DFT results

formula & symmetry & measured & theory & mean atomic volume [Å^3/atom] \\
\hline
Mg3 P16 Te3 & Pmn2_1, no. 31 & - & r2SCAN+rVV10 & 24.4 \\
Ba2 F24 Ga4 Mg7 Rb2 & Fd-3m, no. 227 & - & r²SCAN & 13.5 \\
Nb2O3F3 & Cm & - & r2SCAN+rVV10 & 16.0 \\
strontium titanium oxide SrTi2O5 & Pmmn, no. 59 & SrTi2O5 (Cmm2): volume = 24.65 Å³/atom (diffraction) & r²SCAN & 13.7 \\
ScNi2B2C & P4/mmm & - & r²SCAN & 10.1 \\
beryllium vanadium nitride Be2VN3 & Cmc2_1, no. 36 & - & r2SCANh & 8.6 \\
platinum silver cadmium hydride Pt3Ag2CdH2 & P4/mmm, no. 123 & - & PBEsol & 12.9 \\
Al1 Hf1 Mg3 N8 Ti3 & R-3m, no. 166 & - & r²SCAN & 9.8 \\
ZrTi & Pmma & - & r²SCAN & 20.4 \\
Cs2 Ge1 O3 & Cmcm, no. 63 & Cs2 Ge1 O3 (P21/c): volume = 22.51 Å³/atom (diffraction) & r2SCAN0 & 22.0 \\
intermetallic CoNi & I4_1/amd, no. 141 & - & r²SCAN & 10.6 \\
intermetallic Fe2Co3 & I4/mmm, no. 139 & - & r²SCAN & 11.3 \\
Ba3HfTi2O9 & P-3m1 & - & r²SCAN & 13.3 \\
intermetallic AgHg3 & P-6m2, no. 187 & - & r²SCAN & 22.3 \\
As1 I1 Mg1 Zn1 & P-3m1, no. 164 & - & r²SCAN & 25.2 \\
NbV3O & P4/mmm & - & PBEsol & 12.3 \\
Sr3CaB8O16 & Pba2 & - & r²SCAN & 11.9 \\
K2Na2BeP2 & R-3m & - & r²SCAN & 27.9 \\
titanium vanadium carbide Ti4VC5 & I4/m, no. 87 & - & PBEsol & 9.6 \\
Al5 Ba2 O16 Rb1 Si3 & P1, no. 1 & - & r²SCAN & 15.2 \\
Mg2Ti6Zn & Fmmm & - & r2SCAN+rVV10 & 17.7 \\
intermetallic Pt2Al & I4/mmm, no. 139 & - & r²SCAN & 14.6 \\
Ga1 Ge2 Sb1 Te6 & R3, no. 146 & - & r2SCAN+rVV10 & 30.9 \\
orthorhombic SnSe & Pnma, no. 62 & SnSe (Fm-3m): volume = 27.27 Å³/atom (diffraction) & r²SCAN & 28.3 \\